Computed values

- Cu3Se2Te (#156), +1% biaxial strain in the (0001) plane: PET-OMat-S (machine-learned potential) strain energy 1.508 meV per atom, average in-plane normal stress (+ tensile, − compressive) 1.127 GPa
- SnMoSe4 (#164): r²SCAN+rVV10 DOS near E_F (about ±0.4 eV) 0.235 states/eV per atom
- AuSn2Sb2 (C222), -2.25% uniaxial strain along [100], other dimensions held: r2SCAN mean nearest-neighbour (NN) spacing 2.821 Å, shortest bond length from Sb to its first coordination sphere 2.820 Å, longest Sb bond length in the first coordination shell 3.068 Å
- TiAl (#187), at 8 GPa: PBE DOS near E_F (about ±0.2 eV) 1.161 states/eV per atom, ⟨v_F⟩ 3.088 10⁵ m/s
- Ge5Si3 (#156), +2.4% biaxial strain in the (0001) plane, other dimensions held: Tersoff (force field) strain energy 15.66 meV per atom, average in-plane normal stress (+ tensile, − compressive) 4.593 GPa
- MoReS6 (P4/m): PBEsol C33 297.2 GPa, C44 24.25 GPa
- CsKO (#216): PBE+D3(BJ) ΔH_f -1.21 eV per atom
- 2H-SiGe: LDA (remark: doubtful: it includes the strain energy of another functional's geometry) relative energy E_rel (reference: P3m1 structure) 1.07 meV per atom
- Fe4CdB4Pb (#65), at 4 GPa: PBE net spin moment 0.44 μB/atom
- cubic CsPbCl3, +1.6% biaxial strain in the (001) plane: HSE06@PBE calculated electronic band gap 2.85 eV
- In2S3, two-dimensional crystal, on the lattice of Sb2S3: PBE+D4 harmonic mean of the directional hole effective masses 0.621 m₀
- TaW3S7Se (P3m1), -1.5% biaxial strain in the (0001) plane: PBE+D3(BJ) DOS near E_F (about ±0.4 eV) 0.178 states/eV per atom, strain energy 7.767 meV per atom, average in-plane normal stress (+ tensile, − compressive) -4.505 GPa
- Ba3FeTa2O9 (#12): PBE+U average volume per atom 14.2 A^3/atom
- FePt2Co (#123): r2SCAN lowest optical-branch frequency at the BZ center (negative for an imaginary mode) 89.19 1/cm
- KTiOS (#25): LAK (remark: doubtful: it includes the strain energy of another functional's geometry) ΔH_f -1.96 eV per atom
- Sc2Ge2Te5 (#164): GLLB-SC harmonic mean of the directional hole effective masses 0.539 m₀
- YLuAl2O6 (#164), at 20 GPa: PBEsol unit cell dimension a 3.293 Å, cell length c 11.09 Å, mass density 6.595 g/cm³, mean nearest-neighbour (NN) spacing 1.872 Å, shortest bond length from O to its first coordination sphere 1.768 Å, longest O bond length in the first coordination shell 1.901 Å
- Na (Im-3m): PBEsol DOS near E_F (about ±0.2 eV) 0.453 states/eV per atom, ⟨v_F⟩ 10.89 10⁵ m/s, Voigt–Reuss–Hill shear modulus 2.85 GPa, Young's modulus (Voigt–Reuss–Hill average) 7.62 GPa, C11 8.80 GPa, C12 7.38 GPa [experiment: shear modulus = 2.53 GPa, Young's modulus = 6.8 GPa (bcc), C11 = 7.4 GPa (bcc, 298 K), C12 = 6.2 GPa (single crystal, 298 K, adiabatic)]
- Ca3PCl3 (#221): PET-OMat-S (machine-learned potential) lowest optical-branch frequency at the BZ center (negative for an imaginary mode) 64.99 1/cm
- Ga2AsSb (#31): LDA ΔH_f -0.22 eV per atom
- HgIn (R-3m), -2.25% biaxial strain in the (0001) plane: PBE average volume per atom 27.0 A^3/atom [experiment: unstrained HgIn (R-3m): volume = 24.12 Å³/atom (diffraction)]
- Ti2WVSi4 (Pmmm): PBEsol DOS near E_F (about ±0.2 eV) 0.550 states/eV per atom
- Hf2Ta3C5 (#12): PET-MAD-S 1.6 (machine-learned potential) Voigt–Reuss–Hill shear modulus 148.9 GPa, Young's modulus (Voigt–Reuss–Hill average) 370.8 GPa
- TiNbCAl (#160), on the lattice of TiNbCSi: LDA DOS near E_F (about ±0.2 eV) 0.341 states/eV per atom, ⟨v_F⟩ 3.345 10⁵ m/s